Calculated properties

| Formula | Symmetry | Case | measured | Theory | Remark | Result |
|---|---|---|---|---|---|---|
| monoclinic Ge4S2SeTe | Pm | +1% (001) biaxial strain | - | HSE06@PBE | - | calculated energy gap 1.16 eV |
| zirconium diselenide | - | sheet, using the ZrS2 cell parameters | - | optB88-vdW | - | VBM depth below vacuum 5.50 eV |
| trigonal Sc2Ge2Te5 | P-3m1 | ordered P-3m1 structure with 0% unlike-atom pairs | - | r2SCAN | doubtful: it includes the strain energy of another functional's geometry | E_form -0.67 eV/atom |
| tetragonal ZnMnAs | P4/nmm | - | - | PBE | - | mean density of states in a window of roughly ±0.4 eV centred on EF 0.627 states/eV per atom; maximum site-projected spin moment 3.540 μ_B |
| tetragonal Na5NiSO2 | P4/mmm | -2% (100) biaxial strain | unstrained Na5NiSO2 (P4/mmm): volume 18.99 Å³/atom (diffraction) | MACE-MPA-0 (machine-learned potential) | - | mean atomic volume 19.2 Å^3/atom |
| phenacite-type germanium nitride | - | - | - | PBEsol | - | calculated energy gap 2.09 eV |
| monoclinic HfPtTe4 | P2/m | - | - | r²SCAN+D3(BJ) | - | mean atomic volume 29.0 Å^3/atom |
| trigonal Al4Te2SeS | P3m1 | - | - | PET-OMAD-S+D3(BJ) (machine-learned potential) | - | mean atomic volume 25.2 Å^3/atom |
| hexagonal LaAgO2 | P-6m2 | -1.5% (0001) biaxial strain | - | PBE | - | strain component in the direction normal to (0001) 1.050 % |
| trigonal FeMn2 | P-3m1 | - | - | MEAM (force field) | - | arithmetic mean of the Voigt and Reuss shear moduli 42.15 GPa; Hill-averaged Young's modulus 115.5 GPa; second-order elastic constant C11 221.9 GPa; second-order elastic constant C12 117.3 GPa; second-order elastic constant C13 103.6 GPa; second-order elastic constant C33 236.8 GPa |
| tetragonal MnCo4Ni3 | P-4m2 | -0.8% (100) biaxial strain | - | MEAM (force field) | - | mean atomic volume 11.1 Å^3/atom |
| Ba3Mg2HgB3O9F3 | R3 | - | - | PBE+D3 | doubtful: the cell isn't fully relaxed | E_form -2.70 eV/atom |
| trigonal Al2B2N3Sb | P3m1 | - | - | PBEsol | - | E_form -0.45 eV/atom |
| trigonal Re2Cr | P-3m1 | -1.2% (10-10) biaxial strain | - | r2SCAN | - | mean density of states in a window of roughly ±0.2 eV centred on EF 0.997 states/eV per atom |
| tetragonal Ba2Fe2OS2F2 | I4/mmm | - | - | PBEsol | - | E_form -2.03 eV/atom |
| In2Al5AsSb4P2 | Cm | -0.5% uniaxial strain along [100] | - | PBEsol | - | hole conductivity effective mass (directional harmonic mean) 0.273 m0; E_strained − E_unstrained 0.119 meV per atom; applied uniaxial stress (σ > 0 for tension) -0.285 GPa |
| cubic BaHg | Pm-3m | +2% (001) biaxial strain | - | PBE | - | ρ 7.312 g/cm³; ⟨dNN⟩ 3.681 Å; shortest center-to-vertex distance in the Hg coordination polyhedron 3.681 Å; maximum distance from Hg to its first-shell neighbors 3.681 Å; strain component in the direction normal to (001) -1.234 % |
| tetragonal W2Se | P4/nmm | using the Ta2Se cell parameters | - | PBE+D3(BJ) | - | ⟨dNN⟩ 2.718 Å; d_avg (W site to first-shell neighbours) 2.954 Å |
| L12 YTl3 | - | - | - | LDA (VWN) | doubtful | mean density of states in a window of roughly ±0.2 eV centred on EF 0.489 states/eV per atom |
| cubic calcium stannate | - | - | - | WC | - | calculated smallest direct gap 2.269 eV |
| Sn2CGe | P-6m2 | - | - | LDA | - | E_form 1.44 eV/atom |
| SrZn2Ge2 | I4/mmm | +1% uniaxial strain along [100] | unstrained SrZn2Ge2 (I4/mmm): band gap 0 eV (metallic, no gap) | PBE | - | calculated energy gap 0.00 eV |
| hexagonal NbWIr6 | P-6m2 | [0001] axis strained uniaxially by +2% | - | WC | - | mean density of states in a window of roughly ±0.2 eV centred on EF 0.472 states/eV per atom |
| Ag3AsSe3 | R3c | - | formation enthalpy -102 kJ/mol (at 298 K, by electromotive force measurements) | SevenNet-l3i5+D3(BJ) (machine-learned potential) | - | E_form -0.06 eV/atom |